{"compound": "orthorhombic La₂Pd₂ZnSn", "space_group": "Pmc2₁, #26", "method": "PBEsol", "compression modulus [GPa]": 85}
{"compound": "orthorhombic B₂NP", "space_group": "Pmc2₁, #26", "system": "(110) facet, 10.0 Å film", "method": "HSE12", "theoretical direct gap Eg,dir [eV]": 2.448}
{"compound": "monoclinic Nb₂WMo₆", "space_group": "C2/m, #12", "system": "(100) facet, 12.1 Å film", "method": "HSEsol", "remark": "doubtful: it includes the strain energy of another functional's geometry", "surface energy [J m⁻²]": 3.6}
{"compound": "GaAl2N3", "space_group": "P4/nmm", "method": "HSE06", "theoretical maximum gap around the Fermi energy [eV]": 3.804, "theoretical HOMO-LUMO gap [eV]": 3.804, "measured": "GaAl2N3 (alloy, P63mc): band gap 4.87 eV (film, optical transmittance and reflectance)"}